Simulation summary

With rSCAN, we obtain for the (110) surface of 3C-SiC in F-43m (6.2 Å film, hydrogen-capped) an ionization energy of 5.4 eV.
Calculations on a (001) slab of zirconium titanate (ZrTiO4) in I4_1/a (film thickness 10.4 Å) with DFT-PBE yield an ionization energy of 7.4 eV.
Calculations on V2N3 in P-3m1 with DFT-PBEsol yield a volume of 8 Å³/atom.
Calculations on TaNb3O8 in Cmmm with MACE-MPA-0 (machine-learned potential) yield a bulk modulus of 239 GPa.
Calculations on Bi3SbSeTe5 in Cm with r²SCAN+rVV10 yield a mean electron effective mass of 0.14 m_e.
Calculations on NaCl-type yttrium bismuthide (001) (film thickness 12.7 Å) with DFT-PBE yield a calculated band gap of 0.0 eV. As measured, bulk YBi (Fm-3m) has a band gap of 0 eV (metallic, no gap).
Calculations on K2NiF4-type barium orthoplumbate (001) (film thickness 6.6 Å) with PBE+D3 (remark: doubtful: it includes the strain energy of another functional's geometry) yield a surface energy of 0.7 J/m2.
With AM05, we obtain for Y2AlSnGe2 in C2/m a density of states within about 0.2 eV of the Fermi level of 0.404 states/eV per atom.